DFT results

SevenNet-l3i5 (machine-learned potential) gives orthorhombic BiTaK2O6 (Amm2) a bulk modulus B of 88 GPa. DFT (PBE) gives orthorhombic AlGaNP (Pmm2) a bulk modulus B of 113 GPa. SevenNet-l3i5 (machine-learned potential) predicts that rhombohedral PrLaCF (R3m) has a bulk modulus B of 74 GPa. PET-OMat-S (machine-learned potential) gives monoclinic ordered CdS0.8Se0.2 (Cm) a bulk modulus B of 51 GPa. MACE-MPA-0 (machine-learned potential) predicts that rhombohedral Sn2V3Nb3 (R32) has a bulk modulus B of 124 GPa. PET-MAD-S 1.6+D3(BJ) (machine-learned potential) gives hexagonal HfSrLi2Ge2 (P-62m) a bulk modulus B of 57 GPa. rev-vdW-DF2 gives CsCl-type AlSc (fixed ScPt cell) a bulk modulus B of 104 GPa. DFT (LDA) predicts that epsilon-gallium(II) selenide has a bulk modulus B of 32 GPa. When GaSe (P-6m2) is measured, the bulk modulus is 28.6 GPa (the Reuss average, which is a lower bound, from measured elastic constants). DFT (r2SCAN) gives alpha-elemental tin a bulk modulus B of 44 GPa. Experimentally, it has a bulk modulus of 42.6 GPa (α (diamond cubic)). MACE-MPA-0 (machine-learned potential) gives cubic Ir3Hf (Pm-3m) a bulk modulus B of 271 GPa. In experiments on it, the bulk modulus is 279 GPa (powder, high-pressure X-ray diffraction). optB86b-vdW gives Co (Fm-3m) a bulk modulus B of 228 GPa. In experiments on Co (Fm-3m), the bulk modulus is 182 GPa (300 K). PET-OMat-S (machine-learned potential) gives rhombohedral ZnMg4S2Te3 (R3m) a bulk modulus B of 41 GPa.